DFT results

LAK gives MnS in P4/nmm (2 GPa) a density of states within about 0.2 eV of the Fermi level of 0.549 states/eV per atom, a mean Fermi velocity of 3.125 10⁵ m/s, a spin polarisation near the Fermi level of -20.23 % and a largest spin moment on one atom of 1.704 μB. Experiment gives MnS (α, Fm-3m) at ambient pressure an ordered moment of 5 μB (for Mn, low temperature, neutron diffraction). PET-OMat-S (machine-learned potential) predicts that GaK3P2 in C2/c has an energy of formation of -0.39 eV per atom. GGA-PBE gives Al2GaP3 in Cm (+4.5% [001] uniaxial strain, lateral dimensions fixed) an energy relative to the unstrained cell of 20.92 meV/atom and a uniaxial stress, positive in tension of 6.951 GPa. GGA-PBEsol predicts that ordered Ta0.2Nb0.8N in Amm2 (+1.6% (001) biaxial strain) has a density of states within about 0.2 eV of the Fermi level of 0.088 states/eV per atom, an energy relative to the unstrained cell of 11.83 meV/atom and a mean in-plane stress, positive in tension of 11.36 GPa. GGA-PBEsol predicts that NiPd5Co10 in Pm (+1% axial strain in the [001] direction) has a density of states within about 0.4 eV of the Fermi level of 0.963 states/eV per atom, a spin polarisation near the Fermi level of -67.23 %, a largest spin moment on one atom of 1.871 μB, an energy relative to the unstrained cell of 1.159 meV/atom and a uniaxial stress, positive in tension of 3.050 GPa. GGA-PBE predicts that Al2GaBAs4 in Cm has a mean distance from the As site to its first shell of neighbours of 2.365 Å. PW91 gives α-GeTe an elastic Debye temperature of 217.1 K. As measured, it has a Debye temperature of 205 K (trigonal, distorted NaCl, calorimetric, 3-D Debye fit to heat capacity, 50 K to room temperature). LDA predicts that c-Na3PSe4 (remark: without LO-TO splitting) has a top optical phonon of 407 cm⁻¹. GFN1-xTB (tight binding) gives W7Ta in C2/m (-1.5% (001) biaxial strain) an energy relative to the unstrained cell of 16.14 meV/atom and a mean in-plane stress, positive in tension of -11.00 GPa. r²SCAN gives wurtzite AlN in P63mc (+1.5% biaxial strain in the (0001) plane) a lowest optical phonon at the zone centre (negative if imaginary) of 254.8 cm⁻¹, a mean electronic relative permittivity of 4.236, a long-wavelength refractive index (mean over directions) of 2.058 and a birefringence (extraordinary less ordinary index) of 0.039. In experiments on unstrained AlN (P63mc), the electronic permittivity is 4.6 and the refractive index is 2.15 (infrared). GGA-PBE predicts that a sheet of MnFeTe2 (+2% uniaxial strain in its plane, at right angles to a shortest lattice vector, other dimensions held) has a work function of 4.35 eV. PBE+D3(BJ) gives MgS in P63mc (-2% biaxial strain in the (0001) plane) a mean electron mass of 0.27 electron masses. r²SCAN gives Cu2Ni in Immm a mean Fermi velocity of 5.090 10⁵ m/s. PET-OMat-S (machine-learned potential) predicts that Co3Ir in P-6m2 (+1% (0001) biaxial strain) has an energy relative to the unstrained cell of 3.336 meV/atom and a mean in-plane stress, positive in tension of 4.313 GPa. PW91 gives tetragonal PtS (+2% (001) biaxial strain) a volume of 19.5 Å³ per atom. As measured, unstrained PtS (P42/mmc) has a volume of 18.36 Å³/atom (diffraction). GGA-PBE gives Ba3Mo2O7 in I4/mmm (-3% biaxial strain in the (110) plane, other dimensions held) a density of states within about 0.4 eV of the Fermi level of 0.344 states/eV per atom. LDA predicts that Pt2Pd2GeNi in Pmmm (on the lattice of Pt2Pd2GeSi) has a net moment of 0.22 μB per atom. GGA-PBE predicts that ZnAl2Se4 in I-4 (-1% uniaxial strain along [001]) has a lowest optical phonon at the zone centre (negative if imaginary) of 80.48 cm⁻¹. GLLB-SC predicts that BiSbTe3 in P3m1 (at 1 GPa) has a calculated smallest direct gap of 0.446 eV. GGA-PBEsol predicts that Au has an elastic constant C44 of 35.52 GPa, a Poisson's ratio (Hill average) of 0.435, a longitudinal speed of sound in a polycrystal of 3.290 km/s, a transverse speed of sound in a polycrystal of 1.116 km/s and an elastic Debye temperature of 147.0 K. As measured, it has a C44 of 42.4 GPa (cubic, 298 K), a Poisson's ratio of 0.422, a longitudinal speed of sound of 3.24 km/s (approximate), a transverse speed of sound of 1200 m/s (293 K, hard drawn) and a Debye temperature of 170 K (fcc). GGA-PBEsol predicts that ordered BaSi1.5Ge0.5 in C2221 has a density of states within about 0.4 eV of the Fermi level of 0.339 states/eV per atom and an energy relative to the Imm2 order of -3.163 meV/atom. GGA-PBEsol predicts that SiO2 in P6222 (+1% biaxial strain in the (0001) plane) has an energy relative to the unstrained cell of 1.134 meV/atom and a mean in-plane stress, positive in tension of 1.428 GPa. r2SCAN+rVV10 predicts that TaTiSiGe in Pmm2 (+2% axial strain in the [010] direction) has a density of states within about 0.2 eV of the Fermi level of 0.472 states/eV per atom. GGA-PBEsol predicts that TiLaNaO4 in I4mm has an energy of formation of -3.05 eV per atom.